First-principles data

When CrV in Imma, #74 is calculated with PET-OMat-S (machine-learned potential), the V/N is 12.4 Å³ per atom.
Experiment gives PuSb (Fm-3m) a saturation moment per atom of 0.34 μB (single crystal, 5 K, SQUID magnetization). We ran HSE06 hybrid DFT on PuSb in P4/mmm, #123 and found that its net spin moment is 2.76 μ_B/atom.
When Mo4GaPbC2 in P-6m2 (on the lattice of Mo4GaGeC2) is calculated with GGA-PBEsol, the DOS near EF (about ±0.2 eV) is 0.529 states/eV per atom.
When NbO2 (I41/a) is measured, the volume is 11.69 Å³/atom (diffraction). When NbO2 in Pbca is calculated with MACE-MPA-0 (machine-learned potential), the V/N is 11.3 Å³ per atom.
When NbVO₄ in I-4m2, #119 is calculated with PET-OMat-S (machine-learned potential), the energy relative to the P-421m phase is 22.65 meV/atom.
When LiMgIr8Zn2Ga4 in I4/mmm is calculated with MACE-MPA-0 (machine-learned potential), the V/N is 13.9 Å³ per atom.
When AlZn₂AgSc₄ in C2/m, #12 (C2/m order) is calculated with BEEF-vdW (remark: doubtful: it includes the strain energy of another functional's geometry), the total-energy difference E − E(ordered R-3m) is 0.143 meV/atom.
We ran mTASK on C6H4F4Cl2N2 in P-1 and found that its computed minimum direct energy gap is 4.387 eV.